HfSnSi₂O₈ (space group I-4m2), -1.5% uniaxial strain along [001] by GGA-PBEsol => strain averaged over the two transverse directions 0.499 %
Mn₂MgF₆ (space group P-3m1) by GGA-PBEsol (remark: not the ground state) => net magnetic moment μ 1.11 Bohr magnetons per atom
ordered Ge₀.₇₅Si₀.₂₅ (space group P3m1), -1% uniaxial strain along [0001] by DFT-LDA (remark: doubtful: so small a gap may close between the k-points) => calculated Eg 0.09 eV
Ba2ZrTiO6 (space group Pmm2), at 3 GPa by GGA-PBEsol => distance from barium to the furthest atom in its first coordination sphere 2.965 Å, relative volume variation -1.899 %
CsReN₂F₂ (space group C2/c), -1% uniaxial strain along [100] by PET-OMat-S+D3(BJ) (machine-learned potential) => cell volume per atom 19.4 Å^3/atom
CdFeOTe (space group Cmmm) by GGA-PBEsol => mass density 7.277 g cm⁻³, avg. NN distance rNN 2.544 Å, lattice parameter a 7.431 Å, cell parameter along the b axis 11.02 Å, unit-cell parameter c 3.478 Å, mean distance d_avg of the 6 nearest atoms from the O site 2.614 Å
Ba3In2O6 (space group I4/mmm), -1.2% uniaxial strain along [001] by DFT-LDA => calculated Eg 0.95 eV [observed: unstrained Ba3In2O6 (tetragonal, I4/mmm): band gap = 2.8 eV (powder)]
Zn₄Se₂STe (space group Pm), +1.5% biaxial strain in the (010) plane, other dimensions held by PBE+D4 => hole effective mass (harmonic mean over directions) 0.232 m₀
Ga2Al2SnO8 (space group C2/m), +2% uniaxial strain along [001] by GGA-PBE => lattice parameter a 12.02 Å, cell parameter along the b axis 3.055 Å, unit-cell parameter c 9.800 Å, mass density 4.920 g cm⁻³, avg. NN distance rNN 1.896 Å, shortest Sn–X distance (X in the first shell) 2.060 Å
YIn₄N₅ (space group I4/m) by DFT-LDA => electron band mass 0.10 m₀
EuPd₂Zn₂Al (space group P6/mmm) by PBE+U => net magnetic moment μ 0.40 Bohr magnetons per atom
Sc₂In₂GaN₅ (space group Imm2) by DFT-LDA => cell volume per atom 11.2 Å^3/atom
TaMo₄ (space group Fmmm) by PET-OMat-S (machine-learned potential) => cell volume per atom 16.2 Å^3/atom
HfTiGe2Si2 (space group F222) by PET-OMAD-S (machine-learned potential) (remark: without LO-TO splitting) => highest phonon wavenumber at q = 0 (without LO–TO splitting) 328 cm-1
Sr₄V₃O₁₀ (space group C2/m) by PBE+U => maximum local spin moment 0.990 μ_B
CoNiIn2 (space group P4/mmm) by RPBE => electronic density of states near the Fermi level (within about 0.2 eV) 0.507 states/eV per atom, average Fermi velocity 5.184 10⁵ m/s, spin polarization near the Fermi level -5.71 %, maximum local spin moment 0.853 μ_B